crystal	symmetry	case	experiment	functional	result
Ti₂ReB₂	P4/mbm	-	-	r2SCAN	phonon contribution to the resistivity at T = 300 K along the best-conducting axis 6.47 micro-ohm cm; electrical resistivity anisotropy ratio (max/min) 2.94; phonon-limited resistivity at 77 K from the Ziman formula (r2SCAN) 0.57 micro-ohm cm; phonon-limited (1/ρ)(dρ/dT) at T = 300 K from r2SCAN 0.468 % per K; τ_Drude (300 K, r2SCAN) 27.3 fs; r2SCAN plasma frequency 3.94 eV
LiTh3AsO5	P4/nmm	-	-	r2SCAN	ρ 8.99 g/cm3; formation energy with respect to competing phases 0 meV/atom; cohesive energy (E_coh) 7.11 eV atom⁻¹
Na₂(N₃)Cl	R3̄m	-	-	r2SCAN	highest Γ-point phonon frequency without LO–TO splitting 2198 1/cm; phonon frequency ω of the strongest Raman-active mode with 120 < ω < 400 cm⁻¹ 164 1/cm; Raman scattering efficiency of the strongest peak in the 120–400 cm⁻¹ range 60.6 10⁻⁹ per cm and steradian; Raman efficiency summed over all non-longitudinal modes between 120 and 400 cm⁻¹ 66.3 10⁻⁹ per cm and steradian; area of the most intense Raman band in the 120–400 cm⁻¹ range as a percentage of the full-spectrum area 9 %
Li₄RhH₄	I4/m	wavelength: 633, thickness: 10	-	PBEsol	minimum principal-axis plasma energy ħω_p,min 3.63 eV; photon-energy span of the optically clear window above the lowest-lying plasmon mode 0.00 eV; R at 633 nm 26 %; −ε_1/ε_2 at 633 nm 0.00; CIE L* 57; a* (redness/greenness) -2
CrOsAs₄	P2/m	-	-	r2SCAN	ρ 8.65 g/cm3; formation energy with respect to competing phases 33 meV/atom; cohesive energy (E_coh) 4.09 eV atom⁻¹
silver(I) iodide	P6̄m2	-	AgI (phase not stated): electronic permittivity = 4.85 (square of refractive index, labelled sodium D line)	r2SCAN	optical permittivity ε_opt 6.12
ScTaO4	Cmmm	-	-	r2SCAN	E_f -3.43 eV atom⁻¹
MgNiN	P6̄m2	-	-	r2SCAN	ρ 3.95 g/cm3; formation energy with respect to competing phases 109 meV/atom; cohesive energy (E_coh) 4.12 eV atom⁻¹
K₂LiGaBi₂	Ibam	-	-	r²SCAN+rVV10	E_f -0.50 eV atom⁻¹
TaB	Cmcm	-	bulk modulus = 302 GPa (compression measurement)	PBEsol, Reuss's bound at 300 K	PBEsol Reuss bulk modulus K_R at 300 K 294 GPa
Cs₂Y₂W₃O₁₃	C2/c	-	-	r2SCAN	ρ 5.11 g/cm3; formation energy with respect to competing phases 83 meV/atom; cohesive energy (E_coh) 6.25 eV atom⁻¹
Zn₂GaTaN₄	I4̄	temperature: 300	-	Boltzmann equation in r²SCAN	average lattice thermal conductivity at 300 K (r2SCAN) 44.6 W/m·K; minimum principal component of κ_ph(300 K) from the BTE at the r²SCAN level 43.17 W/m·K; κ_ph anisotropy ratio (max/min, 300 K, r2SCAN-BTE) 1.10; mean relative spectral width of the phonon modes at 300 K from Boltzmann transport theory at the r²SCAN level 0.6 %; ratio of coherence conductivity κ_c to total lattice thermal conductivity κ_L at 300 K (BTE with the r2SCAN functional) 0.0 %